First-principles data

- Co [Fm-3m], solute Al on the (111) surface, unreconstructed, with the B step (close-packed, with a triangular microfacet), on the vicinal (332) surface with terraces 11.3 Å wide, one Al per 7.3 Å of step, with Al in place of a top-layer Co atom in the terrace's middle: RPBE on rescaled PBEsol geometries magnetic moment on the Al atom 0.1 μ_B
- Cl-doped 2H-MoS<sub>2</sub> (P63/mmc, 6.25% of S sites substituted, 2.3×10²¹ cm⁻³), bulk vdW solid, neutral dopant array, undoped-host lattice parameters from r2SCAN+rVV10, site point group 3m, SOC off: TASK on r²SCAN+rVV10 geometries (remark: not checked against measurements; another form is close in energy, and other methods may prefer it; its carriers are neither clearly free nor bound) dopant-induced VB edge shift (host-core reference) -0.054 eV, valence-band-edge spectral weight after doping 97 %, chlorine character of the valence band edge 0.5 %, exchange splitting of the valence band maximum (minority minus majority spin) 0.061 eV
- Si dangling bond back-bonded to two N and one O near the Si<sub>4</sub>O<sub>5</sub>N<sub>2</sub>/Si(001) interface, 1.9 Å into the amorphous Si4O5N2 from interface 1, total charge 0, reaction: Si-H + H2S → Si-SH + H2: HSE06 + transition-state theory with a kT/h prefactor (remark: one path at one site in one model; an end point may not be fully relaxed; the products have a lower arrangement; not checked against measurements) log10 k<sub>r</sub> (s⁻¹, ZPE-corrected, T = 125 °C) -13.3, log10 k<sub>r</sub> (s⁻¹, ZPE-corrected, T = 400 °C) -2.3
- Sn3 cluster on Ir(111), putative global minimum, unreacted with the surface: DFT (PBEsol) (remark: the same calculation in r2SCAN+rVV10 missed its lab check; the program warned about an electronic state) E<sub>bind</sub> per atom, free-atom reference (positive = stable) 5.02 eV
- Ta_Al defect in the topmost plane of the Al-terminated (100) surface of NiAl: rev-vdW-DF2 (remark: this method missed its lab check on pure metals; the clean slab may be magnetic) formation energy of substitutional Ta on the Al site (referenced to the elemental solids) 1.65 eV
- Pt [#225], argon hopping between interstitial positions, stable site: Ar on an Pt site with the Pt kicked out, topmost saddle of the 3D hopping network, Ar next to 4 Pt: r2SCAN meta-GGA (remark: run without spin, though r2SCAN would give the crystal moments) minimum Ar-Pt distance 2.21 angstrom, distance from Ar to the nearest ideal Pt lattice site 1.57 angstrom, Ar jump distance 0.72 angstrom
- rhombohedral perovskite AlLaO<sub>3</sub>, silicon hopping between interstitial positions, path: the lowest for long-range travel, charge +4: HSE06 hybrid DFT (remark: depends on the cell's size; not checked against measurements) migration energy ΔE<sub>m</sub> 1.05 eV
- first transition state in the aqueous oxidation of the Si-H bond of Si(OH)3-H by ClO⁻, 3 further explicit waters, etchant at 1 mol/L, multistep oxidation; at this point: Si-O forms: ωB97M-V/SMD//B3LYP-D4 Wiberg bond order between the central Si and the leaving H 0.81, central Si atomic charge (IAO) 1.64 e, leaving-hydrogen IAO charge -0.25 e, WBI(Si–O, forming) 0.24
- Ni<sub>3</sub>Sn<sub>4</sub> [#12]: r2SCAN meta-GGA a 12.1811 angstrom, b-axis length 4.0581 angstrom, unit cell dimension c 5.203 angstrom; vs expt.: a = 12.214, b = 4.06, c = 5.219 Å (diffraction, on the paper's own axes)
- RuCl₂(CO)₃(ads) on C₂H₅-precovered Ru(0001) with a C₂H₅ areal density of 3.9 × 10^14 cm⁻², 1.02 nm² cell: rev-vdW-DF2 (remark: this method missed its lab check on clean surfaces; an adsorbed state may be short-lived; it may split as it lands) ΔE<sub>ads</sub> relative to the clean surface (positive = weaker adsorption) 0.56 eV
- Te-doped 2H-WS<sub>2</sub> (P63/mmc, 6.25% of S sites substituted, 2.3×10²¹ cm⁻³), bulk layered crystal, periodic neutral dopants, undoped r2SCAN+rVV10 lattice, site symmetry 3m: r²SCAN+rVV10 (remark: not checked against measurements) average distance from Te to its nearest neighbors 2.693 angstrom, distance of Te from the ideal lattice position 0.30 angstrom, average nearest-neighbor distance of the replaced atom in the undoped crystal 2.409 angstrom
- HfZrO4 [Pc], F on O's site next to Ti on Hf's site, polar orthorhombic phase, Hf and Zr in alternate (001) planes, charge +2, spin 1/2, on the O site with 1 Hf and 2 Zr at a mean 2.11 Å, about C1 symmetry, nucleus: O with 2 Hf at 2.02 to 2.20 Å and 1 Zr at 2.15 Å, 4.99 Å from the atom with the most spin: HSE06 hybrid DFT ¹⁷O A-tensor eigenvalue of smallest magnitude -0.03 MHz, ¹⁷O HFC principal value A<sub>ii</sub> (second largest in magnitude) -0.07 MHz, oxygen-17 hyperfine interaction tensor eigenvalue farthest from zero -8.41 MHz, A<sub>iso</sub>^core(¹⁷O) 2.24 MHz
- dissociation of adsorbed H<sub>2</sub>O<sub>2</sub> into adsorbed OOH and H on CH<sub>2</sub>CHCH<sub>2</sub>-precovered Rh(111) (3.0 CH<sub>2</sub>CHCH<sub>2</sub> per nm²), periodic surface cell of 1.01 square nanometres: RPBE//rev-vdW-DF2 (remark: a reactant or product has no intact minimum; the clean surface's value is doubtful) ΔE<sub>TS</sub> relative to the clean surface (gas-phase reference for both) 0.22 eV
- amorphous multicomponent oxide with In, Ga and Zn cations in a mole ratio of 1:4:1, O atom (bonded to 1 In and 2 Ga; 2.78 Å from the defect) at an O vacancy (charge 0; the missing O was bonded to 1 In and 2 Ga; nearest metals Ga at 1.3 Å, In at 1.9 Å, Ga at 2.0 Å, Zn at 3.3 Å and Ga at 3.4 Å): r2SCAN meta-GGA (remark: not checked against measurements; a learned potential made the glass; with the core hole its sign may differ) initial-state oxygen 1s core-electron binding energy minus its mean value in the film without defects 0.19 eV, change in the atom's initial-state O 1s binding energy on introducing the defect 0.37 eV
- α-cristobalite SiO<sub>2</sub>(101) surface with 4.9 single silanol groups per nm², C atom (in C5H12CuNO; bonded to 3 H and N; 1.3 Å above the adsorbate-free surface's top heavy atom) of the adsorbed product of the step O-H* + Cu(dmap)2 → O-Cu(dmap)* + Hdmap (dmap = 1-dimethylamino-2-propoxo), adsorbed at a surface density of 0.61 × 10¹⁴ per cm²: HSE06 ΔSCF on r²SCAN+rVV10 geometries (remark: its lab check passed, but had no case like this; the product may have lower forms) BE(C 1s) relative to E<sub>vac</sub> of the surface prior to adsorption (single-line experimental calibration) 291.73 eV
- V_O + N near the interface of amorphous SiO<sub>2</sub> on beta-Ga<sub>2</sub>O<sub>3</sub>(-201), 1.0 Å deep, β-Ga<sub>2</sub>O<sub>3</sub> side of interface 1: HISS (remark: one site in one model; shallow levels aren't counted; the passivant doesn't stay bonded at the defect; includes a wider rearrangement of the stack; probably a metastable form; a more oxidized form may be more stable; its depth differs with its charge) stable defect charge with Fermi energy at the conduction band bottom of β-Ga<sub>2</sub>O<sub>3</sub> -1 e
- bare RuO2(110), ordered monolayer of the amine C6H7N (R-NH2 → RNH2*, R = phenyl), 5.1 molecules per nm², 2 per cell: rev-vdW-DF2 (remark: r2SCAN+rVV10's magnetism here may be an artefact; without spin, though the layer may be magnetic) average number of bonds formed with the substrate 1 per molecule, mean N_ads–Ru_surf bond length 2.25 angstrom
- α-quartz GeO<sub>2</sub>, hafnium at the germanium position complexed with nitrogen at the oxygen position, lowest-energy configuration for each charge state: r2SCAN meta-GGA (remark: the pair may not be bound; not checked against measurements) V<sub>rel</sub> (q = -1, E<sub>F</sub> = VBM) 18.1 Å³, relaxation volume ΔV<sub>rel</sub> of the -1 charge state, Fermi energy at the conduction band edge 11.4 Å³, dΔE_f/dε for (001) in-plane biaxial strain (positive in tension), q = -1, ε<sub>F</sub> = 0 at the VBM -72 meV/%, strain derivative of the defect formation energy for uniaxial stress along [100] (tensile strain positive), charge state -1, E<sub>F</sub> at the VBM, minimum over defect orientations -54 meV/%, upper limit over orientations of the formation energy vs. tensile strain slope, uniaxial stress along [100], charge -1, Fermi energy at the valence band edge 12 meV/%
- amorphous In-Zn-O with In:Zn = 5:1, H atom (neighbours In at 1.89 Å (which has 4 O), In at 2.12 Å (5 O); nearest O at 2.73 and 2.84 Å) at an O vacancy holding one H (charge +1; as H on metal; the missing O was bonded to 3 In and 1 Zn; nearest metals In at 2.1 Å, In at 2.2 Å, In at 2.6 Å, Zn at 3.3 Å and In at 3.4 Å): r2SCAN meta-GGA (remark: such values missed their lab check, which had only other elements; a learned potential made the glass) nuclear quadrupole coupling constant C_Q of ²H 0.032 MHz, electric-field-gradient (EFG) asymmetry η 0.71
- second intermediate in the aqueous oxidation of the Si-Si bond of Si(OH)3-SiH2PH2 (a cluster model of phosphorus-doped silicon) by H2O2, 3 further explicit waters, etchant at 1 mol/L, multistep oxidation; at this point: adduct: ωB97M-V/SMD//B3LYP-D4 Si–Si(leaving group) Wiberg bond index 0.86, central Si atomic charge (IAO) 1.49 e, leaving-silicon IAO charge 0.30 e
- cubic In<sub>2</sub>O<sub>3</sub>, carbon at the oxygen position complexed with tin at the indium position, charge 0, spin 1/2, on the In site with 6 O at a mean 2.18 Å, about C1 symmetry, nucleus: In with 1 C at 2.15 Å and 5 O at 2.19 to 2.29 Å, 2.15 Å from the atom with the most spin: HSE06 hybrid DFT ¹¹⁵In nuclear quadrupole coupling constant -335 MHz, EFG asymmetry (V<sub>xx</sub> − V<sub>yy</sub>)/V<sub>zz</sub> 0.26, atomic spin population (Voronoi partitioning) 0.002 electrons, PAW-sphere s spin population of the atom -0.005 electrons, d-projected spin magnetization within the atom's PAW sphere 0.004 electrons
- reaction Ti(N(CH3)2)2Cl2* + H* → Ti(N(CH3)2)2Cl* + HCl* on Si-terminated C49-TiSi2(021) (axes a < c < b): rev-vdW-DF2 (remark: this method missed its lab check) activation barrier from reactants adsorbed at infinite separation 1.50 eV
- OSG (SiCOH) with one methyl group per three Si atoms (modeled as Si<sub>30</sub>C<sub>10</sub>O<sub>55</sub>H<sub>30</sub>), reaction Si-O + CH3OH → Si-OCH3 + H-O of one molecule with one Si-O bond, one 1.62 Å bond taken as typical, in a 136° Si–O–Si linkage with 4 O on the attacked Si and 2 Si on the leaving-group O, once the product has formed: r²SCAN+rVV10 (remark: the glass is a bond-switching model) partial charge of the attacked silicon from Bader analysis 3.25 e, AIM charge on the departing oxygen atom -1.52 e, Bader charge of the molecule-derived O -1.40 e, net Bader charge on the transferring H 0.69 e
- Fe_5 cluster on the clean GaAs(110) surface, putative global minimum, unreacted with the surface: r²SCAN+rVV10 (remark: this method missed its lab check; an atom lies within the surface; a larger cell may hold a lower, longer shape; rests on an intact structure that is metastable against reacting with the surface; the heaped form may be barely stable, or a saddle) single-atom removal energy, referenced to an isolated adatom on the surface 0.13 eV